Calculated properties

Within DFT (r2SCAN), a neutral Co-on-Pd antisite (next to 10 Co and 2 Pd) in Co5Pd3 (I4/mmm) (32-atom cell, Pd-rich) is found to have an energy of formation of 0.00 eV.
Within DFT (r2SCAN), a (112̄0)-oriented rhombohedral SnTi₂N surface (R3m) (slab thickness = 9.2 Å) is found to have a D(E) averaged from about 0.2 eV below to about 0.2 eV above EF of 0.565 states/eV per atom.
Within DFT (r2SCAN), a (100)-oriented tetragonal CrV₇ surface (I4/mmm) (slab thickness = 10.4 Å) is found to have a calculated band gap Eg of 0.00 eV.
a (010)-oriented orthorhombic Cd₄S₃Se surface (Pmn2₁) (slab thickness = 14.4 Å) was studied in hybrid DFT (HSE06), where its surface energy equals 0.34 J m-2.
An atomically thin sheet of rhombohedral NiO₂ (nickel dioxide) (R3̄m) (layer number N = 1) was studied in r2SCAN+D3(BJ), where its electron affinity (EA) equals 6.91 eV.
Within rev-vdW-DF2, chalcopyrite cadmium tin arsenide (I4̄2d) is found to have an elastic constant C44 of 28.54 GPa, a Poisson's ratio from the Hill-averaged bulk and shear moduli of 0.305, a longitudinal sound speed in the polycrystalline material of 3.763 km s⁻¹, an aggregate shear-wave velocity VS of 1.992 km s⁻¹ and a Debye temperature (elastic) of 214.2 K. Experiment gives it a transverse speed of sound of 2.06 km/s and a Debye temperature of 228 K (chalcopyrite, ceramic, calorimetric, heat capacity).
Within hybrid DFT (HSE06), the (010) surface of MgSn2Sb2 (Cmc21) (8.6 Å film) is found to have a calculated lowest direct bandgap of 0.309 eV.
Within hybrid DFT (HSE06), Mg-site Au (Au(Mg)) in orthorhombic magnesium germanium nitride (site fraction 1/8) is found to have a substitutional energy of 5.71 eV.
YInSe2 (R3m) was studied in HISS, where its calculated lowest direct bandgap equals 2.614 eV and its harmonic mean of the directional hole effective masses equals 0.239 m_0.
triclinic CuGd₂S₂Te₂O₁₄ (P1̄) was studied in DFT-PBEsol, where its calculated max. energy gap near EF equals 0.973 eV and its calculated E_gap (HOMO-LUMO) equals 0.721 eV.
Within DFT (r2SCAN), Pd-site Be (Be(Pd)) in L12 Pd₃V (site fraction 1/24) is found to have a largest local magnetic moment (spin contribution) of 1.903 μ_B.
Within r2SCAN+D3(BJ), As-site N (N(As)) (site 2 of 2) in orthorhombic In₄P₂AsSb (Amm2) (site fraction 1/4) is found to have a calculated E_gap (HOMO-LUMO) of 0.000 eV.
Within PET-OMAD-S (machine-learned potential), orthorhombic SnW₃V₅ (Imm2) is found to have an E_f of 0.02 eV per atom.
Within hybrid DFT (HSE06), a (100)-oriented monoclinic Ga₅P₂As₂Sb surface (C2) (slab thickness = 8.9 Å) is found to have an electron affinity (EA) of 3.72 eV.
Within PET-OMat-S (machine-learned potential), a (001)-oriented cubic Ti₄MgO₈ surface (F4̄3m) (slab thickness = 12.6 Å) is found to have a surface energy of 0.65 J m-2.
P-site S (S(P)) in hexagonal WPdP₂ (P6₃/mmc) (site fraction 1/16) was studied in hybrid DFT (HSE06), where its substitutional energy equals 0.15 eV.
A neutral missing Zn atom (v(Zn)) in orthorhombic Zn₂CdMgO₄ (Pmm2) (32-atom supercell) was studied in r2SCAN+D3(BJ)-ATM, where its calculated max. energy gap near EF equals 1.401 eV and its calculated E_gap (HOMO-LUMO) equals 0.000 eV.
tetragonal MoW₂Nb₃ (P4mm) was studied in DFT-PBEsol, where its elastic constant C33 equals 389.4 GPa, its elastic constant C44 equals 73.75 GPa, its Poisson's ratio from the Hill-averaged bulk and shear moduli equals 0.331, its longitudinal sound speed in the polycrystalline material equals 5.387 km s⁻¹, its aggregate shear-wave velocity VS equals 2.705 km s⁻¹ and its Debye temperature (elastic) equals 355.4 K.
Within DFT (r2SCAN), neutral Al on the Sr site (Al(Sr)) in orthorhombic AlAuCaSr (Amm2) (24-atom supercell) is found to have a D(E) averaged from about 0.4 eV below to about 0.4 eV above EF of 0.616 states/eV per atom.
Al-site Zn (Zn(Al)) (12-fold site) in tetragonal Al₅RhZr (P4/mmm) (5% Zn-doped) was studied in DFT (r2SCAN), where its unit cell dimension a equals 4.173 Å, its unit cell dimension c equals 6.744 Å, its average distance from the dopant site to its 12 nearest neighbors equals 2.905 Å and its relative variation of the volume per atom equals -0.360 %.
a (001)-oriented monoclinic PaCs₂F₇ surface (C2/c) (slab thickness = 3.5 Å) was studied in hybrid DFT (HSE06), where its electron affinity (EA) equals 2.22 eV.
a (100)-oriented tetragonal Pd₈Fe surface (I4/mmm) (slab thickness = 8.2 Å) was studied in DFT (r2SCAN), where its net magnetization equals 0.73 μ_B/atom.
Sn-site Si (Si(Sn)) in cubic SnCaF₆ (Fm3̄m) (site fraction 1/4) was studied in vdW-DF (remark: doubtful: it includes the strain energy of another functional's geometry), where its substitutional energy equals -4.30 eV.
Within r2SCAN+rVV10, trigonal Ru₂Ba₃LiO₉ (P3̄m1) is found to have a D(E) averaged from about 0.4 eV below to about 0.4 eV above EF of 0.612 states/eV per atom.